Computed values

orthorhombic Ti-In compound Ti2In [Cmcm, no. 63]
functional: optB88-vdW
cell volume per atom: 18.4 A^3/atom

Ge2SeTe [R3m]
functional: rVV10
cell volume per atom: 28.4 A^3/atom

rhombohedral calcium hafnium nitride CaHfN2 [R-3m, no. 166]
functional: r2SCANh
cell volume per atom: 12.9 A^3/atom

tetragonal Ba4SiP [P4/mmm, no. 123]
functional: LDA
cell volume per atom: 36.6 A^3/atom

orthorhombic Ti-Ru-Al compound TiRuAl4 [Cmmm, no. 65]
functional: MS1
cell volume per atom: 18.4 A^3/atom

tetragonal cesium potassium hydride CsK3H4 [I4/mmm, no. 139]
functional: r2SCAN
cell volume per atom: 25.5 A^3/atom

orthorhombic Cu2SiS2Te [Imm2, no. 44]
functional: r2SCAN
cell volume per atom: 20.1 A^3/atom

NaCdAs [F-43m]
functional: AM05
cell volume per atom: 23.3 A^3/atom
experimental value: NaCdAs (Pnma): volume = 22.71 Å³/atom (diffraction)

MgHgS2 [P-4m2], -1% uniaxial strain along [100]
functional: r2SCAN
cell volume per atom: 24.2 A^3/atom

ScNbMoGa [P4mm], -0.5% biaxial strain in the (110) plane
functional: HSE06
cell volume per atom: 17.5 A^3/atom

Cd3Hg2Se3Te2 [Cm]
functional: N12
cell volume per atom: 31.2 A^3/atom

cubic CdPo [F-43m, no. 216]
functional: PBEsol
cell volume per atom: 37.3 A^3/atom
experimental value: volume = 37.01 Å³/atom (diffraction)

triclinic AgSrI5Br [P1, no. 1]
functional: PBEsol
cell volume per atom: 40.4 A^3/atom

trigonal Ti3S5Se [P3m1, no. 156]
functional: HSE06+D3(BJ)
cell volume per atom: 18.4 A^3/atom

rhombohedral Zn3HgS3Te [R3m, no. 160]
functional: r2SCAN+D4
cell volume per atom: 22.7 A^3/atom

tetragonal Ca-Mg-Ag compound CaMg2Ag2 [I4/mmm, no. 139]
functional: r2SCAN
cell volume per atom: 23.3 A^3/atom

rhombohedral SnPb4Se3Te2 [R3m, no. 160]
functional: r2SCAN
cell volume per atom: 31.1 A^3/atom

trigonal barium calcium copper phosphide BaCaCu2P2 [P-3m1, no. 164]
functional: PBEsol
cell volume per atom: 20.0 A^3/atom

tetragonal scandium titanium magnesium nitride Sc2TiMgN [P4/mmm, no. 123]
functional: HSE06
cell volume per atom: 16.8 A^3/atom

Ti2NbIn [Cmmm]
functional: MACE-MPA-0 (machine-learned potential)
cell volume per atom: 18.5 A^3/atom

trigonal As5P3 [P3m1, no. 156]
functional: rVV10
cell volume per atom: 24.2 A^3/atom

tetragonal calcium mercury phosphide Ca2HgP2 [I4/mmm, no. 139]
functional: BLYP
cell volume per atom: 28.9 A^3/atom

LaZr2CoIr [Cmcm]
functional: r2SCAN+rVV10
cell volume per atom: 21.2 A^3/atom

rhombohedral RbICl2 [R-3m, no. 166]
functional: WC
cell volume per atom: 32.4 A^3/atom

InGeSb2 [R-3m]
functional: PBEsol
cell volume per atom: 25.5 A^3/atom

KYSe2 [C2/m]
functional: PBEsol
remark: doubtful: it relaxed to a cell whose proportions differ from the given one's by over 8%
cell volume per atom: 28.5 A^3/atom

orthorhombic Rb2P5N [Fmmm, no. 69]
functional: PET-OMat-S+D3(BJ) (machine-learned potential)
cell volume per atom: 30.7 A^3/atom

rhombohedral Mo-Ni compound MoNi4 [R-3m, no. 166]
functional: PBEsol
cell volume per atom: 11.5 A^3/atom
experimental value: MoNi4 (I4/m): volume = 11.66 Å³/atom (diffraction)

triclinic PdSe2Br2Cl4 [P-1, no. 2], at 6 GPa
functional: PET-OMAD-S+D3(BJ) (machine-learned potential)
cell volume per atom: 20.8 A^3/atom

rhombohedral Ga3InPAs3 [R3m, no. 160], +3% uniaxial strain along [1-100]
functional: r2SCAN
cell volume per atom: 23.9 A^3/atom

monoclinic PSe2 [C2, no. 5]
functional: MACE-MPA-0+D3(BJ) (machine-learned potential)
remark: doubtful
cell volume per atom: 26.4 A^3/atom

monoclinic rubidium potassium sodium fluoride Rb2K3NaF6 [C2, no. 5]
functional: PBEsol
cell volume per atom: 19.7 A^3/atom